Computed values

Ta3Nb3Si4 (Amm2), -1.6% biaxial strain in the (001) plane / PET-OMat-S (machine-learned potential) / volume: 15.7 Å³/atom
rock-salt vanadium carbide, +1% biaxial strain in the (001) plane / r2SCAN / calculated band gap: 0.00 eV; vs experiment: unstrained VC (NaCl type, Fm-3m): band gap = 0 eV (a metal, no gap)
WCr₃O₈ (Cmmm), -1.6% biaxial strain in the (001) plane / PBEsol / longest center-to-vertex distance in the Cr coordination polyhedron: 1.974 angstrom / ε⊥ (normal to the (001) plane): 1.337 %
P₂Pb₂O₇ (Fd3̄m) / r2SCAN / formation energy from the elements: -1.20 eV/atom
HgMnSSe (R3m) / PET-OMat-S (machine-learned potential) (remark: without LO-TO splitting) / highest optical phonon frequency at Γ: 341 1/cm
CuPt (P6̄m2), on the lattice of NiPt / LDA / average Fermi velocity: 7.240 10⁵ m/s
SnSi₄C₅ (R3m) / PET-MAD-S 1.6 (machine-learned potential) / stiffness matrix element C44: 123.9 GPa
Hg₃S₂Se (R3) / r2SCAN / volume: 27.3 Å³/atom
rhombohedral GaLaO₃ (R3̄c), +1.2% biaxial strain in the (0001) plane / PBE / volume: 12.4 Å³/atom; vs experiment: unstrained GaLaO3 (R-3c): volume = 11.91 Å³/atom (diffraction)
VWSSe₃ (P3m1) / optB86b-vdW / net magnetic moment μ: 0.14 μB/atom
TaTi2PdSi4 (Pmmm), at 20 GPa / LDA / DOS within ~0.2 eV of EF: 0.600 states/eV per atom
ZnSc2Se4 (I-42m) / LDA / hole effective mass mh* harmonically averaged over directions: 2.061 m0
In₂GaSb₃ (P3m1) / r2SCAN / elastic Debye temperature θD: 219.0 K
Cu₂CdSnO₄ (P3̄m1) / PBEsol / spin polarisation near the Fermi level: -37.47 % / largest single-site spin moment (m_max): 0.179 μ_B
AgBiO₂ (R3̄m) / vdW-DF-cx (remark: without LO-TO splitting) / highest optical phonon frequency at Γ: 541 1/cm
VNi₁₅Si₄ (P4/mmm) / PBE / net magnetic moment μ: 0.00 μB/atom
NbWSe₄ (P3̄m1) / PBE+D3(BJ) / DOS within ~0.4 eV of EF: 0.385 states/eV per atom
Eu2Pt6As3 (I41/amd) / PBE+U / net magnetic moment μ: 1.27 μB/atom
AgCo₂Ni (I4/mmm), on the lattice of FeCo2Ni / PBE / nearest-neighbor distance averaged over all atoms: 2.497 angstrom / average nearest-neighbor distance at the 12-coordinate Ag site: 2.503 angstrom
nickel oxide (NiO), two-dimensional structure, on the lattice of CuO / HSE06 / largest single-site spin moment (m_max): 0.926 μ_B
Zr₆TiGeO₁₆ (C2) / r2SCAN / shortest O–X distance (X in the first shell): 1.781 angstrom / longest center-to-vertex distance in the O coordination polyhedron: 2.211 angstrom
Si₈C₇Ge (Pm), +1.5% uniaxial strain along [010] / PBEsol / longest center-to-vertex distance in the Ge coordination polyhedron: 2.241 angstrom / average lateral strain: -0.273 %
Cd₄HgTe₅ (R3m) / r2SCAN+rVV10 / CBM effective mass: 0.06 m0
lanthanum scandate (LaScO₃) (P3m1), on the lattice of LaLuO3 / PBEsol / calculated direct gap Eg,dir: 3.594 eV; vs experiment: unstrained LaScO3 (Pnma): band gap = 6.0 eV (onset of optical conductivity)
Th₃Ge₂ (P4/mbm), -0.75% biaxial strain in the (001) plane / r2SCAN / DOS within ~0.2 eV of EF: 0.832 states/eV per atom / elastic strain energy: 1.272 meV per atom / average in-plane stress (tensile positive): -1.082 GPa
GaAlPSb (Cm), on the lattice of GaAlAsSb / PBE (remark: doubtful: the gap is so narrow that the bands may be inverted) / CBM effective mass: 0.06 m0
Al₂CS (R3̄m), +0.5% uniaxial strain along [1-100] / PBE / average lateral strain: -0.070 %
Mg2CdZnSe4 (Pm), -1% uniaxial strain along [100] / PBE / volume: 26.6 Å³/atom
SnSi₃ (P3m1), on the lattice of GeSi3 / r2SCAN / DOS within ~0.2 eV of EF: 0.062 states/eV per atom
Mg₃ZnO₄ (Pm3̄m), -1.5% uniaxial strain along [111] / PET-OMat-S (machine-learned potential) / elastic strain energy: 2.023 meV per atom / tension-positive uniaxial stress: -4.419 GPa
GeSi₃C₄ (P3m1), -1% biaxial strain in the (0001) plane / LDA / elastic strain energy: 4.056 meV per atom / average in-plane stress (tensile positive): -6.165 GPa
Ba₂HgZnO₄ (P4/mmm), +2% biaxial strain in the (001) plane / PBE+D3 / volume: 19.4 Å³/atom